Comparing methods with experiment: band gap

FeB-type MnB: measured: 0 eV (a metal, no gap) | calculated: DFT (PBE) 0.00 eV; r2SCAN meta-GGA 0.00 eV; DFT-LDA 0.00 eV; HSE06 hybrid DFT 0.00 eV; DFT (PBEsol) 0.00 eV
Chevrel-type CdMo6S8: measured: 0 eV (Chevrel, a metal, no gap) | calculated: HSE06 hybrid DFT 0.00 eV; r2SCAN meta-GGA 0.00 eV
TaSe2 (P63/mmc): measured: 0 eV (a metal, no gap) | calculated: DFT-LDA 0.00 eV; DFT (PBEsol) 0.00 eV; LDA+SOC 0.00 eV; HSE06 hybrid DFT 0.00 eV; r²SCAN+SOC 0.00 eV
Sb4O5Br2 (P21/c): measured: 3.4 eV (powder, UV-vis absorption edge) | calculated: r2SCAN meta-GGA 2.71 eV; HSE06 hybrid DFT 3.15 eV; DD-r²SCANH with spin-orbit coupling 3.62 eV; r²SCAN+rVV10 2.59 eV; rev-vdW-DF2 2.34 eV